Calculated properties

We ran r2SCAN0 on B6O (boron suboxide) [R-3m, rhombohedral] and found that its theoretical minimum direct band gap is 3.66 eV.

In the lab, Si (Fd-3m) shows a volume of 20.02 Å³/atom (298 K, diffraction). We ran HSEsol on diamond cubic Si [Fd-3m] and found that its atomic volume is 19.9 Å^3/atom.

When SiP2O7 [Pa-3] is calculated with rev-vdW-DF2, the E_f is -2.34 eV per atom.

We ran BLYP on rhombohedral cesium germanium bromide (remark: it relaxed far from the starting structure) and found that its E_f is -1.19 eV per atom.

In experiments on AlN (P63mc), the shear modulus is 131 GPa (ceramic, average over several tests, plate impact tests), the Young's modulus is 300 GPa (ceramic, 95% purity, zero open porosity), the Poisson's ratio is 0.25 (hexagonal, ceramic), the C11 is 419 GPa (wurtzite, ultrasonics), the C12 is 148.5 GPa (single crystal, ultrasonic pulse-echo) and the C13 is 99 GPa. We ran B3LYP on AlN (aluminum nitride) and found that its rigidity modulus μ of the isotropic aggregate is 137 GPa, its isotropic Young's modulus is 336 GPa, its isotropic Poisson's ratio is 0.225, its C11 is 408 GPa, its C12 is 128 GPa and its C13 is 94.5 GPa.

Measurements on Sb5O7I (P21/c) find an optical gap of 3.3 eV (2MC, single crystal, 298 K, optical absorption edge). When alpha-Sb5O7I (based on the r²SCAN-rVV10 crystal structure) is calculated with HISS, the theoretical minimum direct band gap is 3.93 eV.

When BaB6 [Pm-3m] is calculated with vdW-DF3-opt2, the K0 is 151 GPa.

We ran LAK on Rb2Cu2TiS4 [P4_2/mcm, tetragonal] and found that its theoretical minimum direct band gap is 2.14 eV.

As measured, K3Ta2AsS11 (Cc) has an optical gap of 2.21 eV (powder, electronic absorption spectroscopy). We ran r2SCAN with independent particles and HSE06's gap, where absorption reaches 1 per μm on K3Ta2AsS11 [Cc, monoclinic] (at the r2SCAN geometry) (remark: by direct transitions alone, 0.08 eV above the indirect gap) and found that its theoretical Eg (optical) is 2.86 eV.

Experiment gives TmTe (Fm-3m) a bulk modulus of 38 GPa (single crystal, 300 K, from (c11+2c12)/3). When rock-salt thulium monotelluride [Fm-3m, cubic] (4f electrons treated as valence) is calculated with r2SCAN+U, the K0 is 41 GPa.

When BaSm2Ti4O12 [Pm] is calculated with PBEsol, the atomic volume is 12.0 Å^3/atom.

Experiment gives NdFeO3 (Pnma) a volume of 11.82 Å³/atom (293 K, diffraction). When neodymium orthoferrite (NdFeO3) is calculated with optB88-vdW, the atomic volume is 12.0 Å^3/atom.